DFT results

| Formula | Space group | System | Functional | Remark | Result | lab value |
|---|---|---|---|---|---|---|
| Ga3SbTe3 | Cm | - | r²SCAN+rVV10 | - | G 23 GPa; Young's modulus E 56 GPa | - |
| chalcopyrite copper indium telluride | - | - | HSE06 | - | calculated min. direct gap 1.02 eV; calculated E$_{gap}$ with SO coupling 0.77 eV | band gap = 1.0 eV, band gap = 1.06 eV |
| trigonal GST-147 | P-3m1, No. 164 | - | HSE06+D3 | - | calculated min. direct gap 0.12 eV; calculated E$_{gap}$ with SO coupling 0.00 eV; density 6.84 g cm⁻³; decomposition energy (negative if stable) 0 meV per atom | density = 6.503 g/cm³ (trigonal, calculated from lattice parameters); GeSb4Te7 (amorphous): optical gap = 0.5 eV (film, optical transmission) |
| strontium aluminum niobate | Fm-3m, No. 225 | - | HSE06 | - | calculated min. direct gap 4.51 eV; calculated E$_{gap}$ with SO coupling 4.47 eV | - |
| layered hexagonal MgMoN$_2$ | - | - | r²SCAN | - | calculated min. direct gap 1.78 eV | - |
| FePd6Au | Fm-3m | (110) surface | r²SCAN | - | γ$_{surf}$ 1.65 J m⁻² | - |
| CuGeAsS | Pmn2$_1$, No. 31 | - | r²SCAN | - | E$_{form}$ -0.26 eV atom⁻¹ | - |
| NbZn$_3$ | I4/mmm, No. 139 | - | r²SCAN | - | calculated E$_{gap}$ 0.00 eV | - |
| Hf$_3$Co$_8$Cu | Cmcm, No. 63 | - | r²SCAN | - | spin polarization P of the electric current (P < 0 for minority spin) 51 %; smallest principal plasma frequency 2.15 eV; maximum plasma frequency over all directions 2.80 eV; ρλ 21.1 10⁻¹⁶ Ω m²; product of bulk resistivity and mean free path along the most favourable axis 15.1 10⁻¹⁶ Ω m²; resistivity times electron mean free path along the axis where the product is largest 29.6 10⁻¹⁶ Ω m² | - |
| GeSCl$_2$ | Pnna, No. 52 | - | r²SCAN | - | E$_{form}$ -0.82 eV atom⁻¹ | - |
| Y7Al24CrO48 | C2 | - | r²SCAN | the magnetic order is undecided | largest local moment 2.49 μB; net magnetization 0.04 T; E(lowest non-FM order) − E(FM) 0.0 meV per magnetic atom | - |
| CdZnSi$_2$As$_4$ | I-4, No. 82 | - | r²SCAN+rVV10 | - | V/N 22.4 Å³ per atom | - |